Computed values

| formula | space group | system | method | remark | volume [Å³/atom] | experiment |
|---|---|---|---|---|---|---|
| Ti2NbSi2 | P4/mbm | - | rev-vdW-DF2 | - | 15.3 | - |
| trigonal ScCu2GaO4 | P-3m1, trigonal | ε_biax = +1.5% in the (0001) plane | GGA-PBEsol | - | 12.1 | - |
| powellite (calcium molybdate) | - | +2% uniaxial strain parallel to [001] | GGA-PBEsol | - | 12.9 | unstrained CaMoO4 (I41/a): volume 12.99 Å³/atom (298 K, diffraction) |
| Os2AlInO8 | P-1 | - | HSE | doubtful | 10.8 | - |
| LiSe | P-1 | - | DFT-LDA | - | 20.1 | - |
| tetragonal AuCoPd2As2 | P-4m2, tetragonal | - | r2SCAN+rVV10 | - | 15.7 | - |
| kesterite-type CZTSe | - | at p = 4.5 GPa | r2SCAN+rVV10 | - | 21.5 | Cu2ZnSnSe4 (I-42m) at ambient pressure: volume 22.93 Å³/atom (diffraction) |
| SnB2O3Cl2 | P31m | - | rVV10 | - | 13.5 | - |
| cubic NbPt3 | Pm-3m, cubic | - | HISS | - | 15.4 | NbPt3 (P21/m): volume 15.35 Å³/atom (diffraction) |
| tetragonal Ca2CuO2F2 | I4/mmm, tetragonal | - | vdW-DF2 | - | 13.7 | - |
| trigonal Zr4TiMoN6 | P3m1, trigonal | - | r²SCAN | - | 11.3 | - |
| trigonal TiSi4TaC6 | P3m1, trigonal | - | r²SCAN | - | 11.4 | - |
| rhombohedral Be3Zn2SeTe4 | R3m, rhombohedral | - | PET-OMAD-S (machine-learned potential) | - | 23.3 | - |
| tetragonal PtRhCu6 | P4/mmm, tetragonal | - | HSE | - | 12.6 | - |
| rhombohedral Sc3In3GaN7 | R3m, rhombohedral | - | GGA-PBEsol | - | 11.5 | - |
| cubic Co7Au | Fm-3m, cubic | - | DFT-LDA | - | 10.9 | - |